First-principles data

1. (100) Cd<sub>3</sub>SeTe<sub>2</sub> surface (I-4m2, No. 119), 6.8 Å thick: AM05 computed smallest direct gap 1.584 eV
2. HfSe<sub>2</sub> (P6<sub>3</sub>/mmc, No. 194), two-dimensional crystal, number of layers: 3: PBE+D3(BJ) computed smallest direct gap 0.919 eV [lab value: bulk HfSe2 (1T, P-3m1): smallest direct gap = 2.02 eV (reflectivity)]
3. InAlPAs (R3m), (11-20) surface, 4.1 Å film: r²SCAN computed smallest direct gap 2.337 eV
4. beta-Si<sub>3</sub>N<sub>4</sub>: LAK computed smallest direct gap 5.715 eV [lab value: Si3N4 (Fd-3m): band gap = 4.85 eV (powder, soft X-ray emission and absorption)]
5. stishovite (SiO<sub>2</sub>), (110) surface, 9.0 Å thick: HSE computed smallest direct gap 5.228 eV [lab value: bulk SiO2 (P42/mnm): optical gap = 8.75 eV (single crystal, 290 K, optical absorption threshold)]
6. (001) SnPtS surface (P2<sub>1</sub>3, No. 198), 12.2 Å thick: LAK (remark: doubtful: the gap is so narrow that the bands may be crossed or inverted) computed smallest direct gap 0.272 eV
7. ZnCdSSe (P3m1, No. 156): HSE06@PBE computed smallest direct gap 1.427 eV [lab value: Cd0.5Zn0.5S0.5Se0.5 (wurtzite, P63mc): band gap = 2.43 eV (film, 300 K, optical transmission)]
8. rutile HfO2 (P42/mnm), (110) surface, 6.9 Å film: GGA-PBE computed smallest direct gap 3.967 eV [lab value: bulk HfO2 (monoclinic, P21/c): smallest direct gap = 5.61 eV (powder, 300 K, diffuse reflectance)]
9. (010) SnSrS<sub>2</sub> surface (P2<sub>1</sub>/c, No. 14), 17.5 Å thick: HSE06@PBE computed smallest direct gap 2.213 eV
10. CaRb<sub>2</sub>H<sub>4</sub>, (001)-oriented film, ≈15 Å thick, H → Cl substitution at the outermost H sites: rev-vdW-DF2 computed smallest direct gap 3.920 eV
11. AlN (Fm-3m), (001) surface, 14.2 Å film: DFT-LDA computed smallest direct gap 3.466 eV [lab value: AlN (F-43m): smallest direct gap = 5.93 eV (film, spectroscopic ellipsometry)]
12. GeHfO4 (P21/m), (010) surface, 3.9 Å film: HSE06@PBE computed smallest direct gap 6.304 eV
13. δ-GaSe (P63mc), sheet, 4 layers: revPBE+D3(BJ) computed smallest direct gap 1.311 eV [lab value: GaSe (P63mc): band gap = 3.5 eV (film, 1 layer, 77 K, scanning tunnelling spectroscopy)]
14. (10-10) ScInO<sub>3</sub> surface (P6<sub>3</sub>/mmc, No. 194), 9.0 Å thick: DFT-LDA computed smallest direct gap 1.588 eV
15. MgCdSe2 (I-42d), (110) surface, 17.0 Å film: PBE0@PBE computed smallest direct gap 3.391 eV
16. wurtzite AlSb (P63mc), (11-20) surface, 10.9 Å film: RPBE computed smallest direct gap 1.392 eV [lab value: bulk AlSb (cubic): smallest direct gap = 2.3 eV (4.2 K, at the Γ point)]
17. (11-20) SnPb<sub>4</sub>SeTe<sub>4</sub> surface (R3m, No. 160), 4.6 Å thick: GGA-PBE computed smallest direct gap 1.145 eV
18. CaZn2P2 (P-3m1), (11-20) surface, 4.0 Å film: HSE computed smallest direct gap 2.377 eV
19. (110) chalcopyrite InAgS<sub>2</sub> surface, 4.1 Å thick: GGA-PBEsol computed smallest direct gap 2.132 eV [lab value: bulk InAgS2 (chalcopyrite, I-42d): band gap = 1.9 eV (direct, at unspecified low temperature, electroreflectance)]
20. (001) cotunnite-type BaCl<sub>2</sub> surface, 9.4 Å thick: PBE0@PBE computed smallest direct gap 7.263 eV
21. γ-InSe (R3m), sheet, 3 layers: MS2 computed smallest direct gap 1.144 eV [lab value: bulk InSe (rhombohedral, R3m): smallest direct gap = 1.35 eV]
22. thortveitite-type In2Ge2O7 (C2/m), (110) surface, 10.5 Å film: GGA-PBEsol computed smallest direct gap 1.821 eV [lab value: bulk In2Ge2O7 (C2/m): band gap = 4.43 eV]
23. (010) InScYN<sub>3</sub> surface (Imm2, No. 44), 4.7 Å thick: HSE computed smallest direct gap 2.532 eV
24. Zn<sub>3</sub>MgO<sub>4</sub> (P3m1, No. 156): GGA-PBE computed smallest direct gap 1.138 eV [lab value: Zn3MgO4 (alloy, P63mc): band gap = 3.83 eV (film, optical absorption)]
25. GeP (C2/m, No. 12), two-dimensional crystal, number of layers: 2: HSE (remark: doubtful: the k-mesh, or the interpolation on it, may be too coarse) computed smallest direct gap 1.346 eV [lab value: bulk GeP (C2/m): band gap = 0.9 eV]
26. (10-10) NiAs-type MgTe surface (P6<sub>3</sub>/mmc, No. 194), 14.5 Å thick: PBE+D4 computed smallest direct gap 1.543 eV [lab value: bulk MgTe (F-43m): band gap = 3.6 eV]
27. (001) PdSr<sub>2</sub>O<sub>3</sub> surface (Immm, No. 71), 19.1 Å thick: HSE06@PBE computed smallest direct gap 2.215 eV
28. rock-salt ZnO (Fm-3m): HSE06@PBE computed smallest direct gap 3.802 eV [lab value: ZnO (wurtzite, P63mc): band gap = 3.2 eV]
29. (100) alpha-LiFeO2-type InLiO<sub>2</sub> surface, 8.7 Å thick: GGA-PBE computed smallest direct gap 2.063 eV
30. Rb2ClBr (P4/mmm), (110) surface, 5.8 Å film: PBE0@PBE computed smallest direct gap 5.779 eV
31. (11-20) CuPt-ordered In<sub>2</sub>PAs surface, 8.5 Å thick: PBE0@PBE computed smallest direct gap 2.314 eV
32. (11-20) In<sub>3</sub>NPAs surface (P3m1, No. 156), 4.0 Å thick: r2SCAN+rVV10 computed smallest direct gap 1.892 eV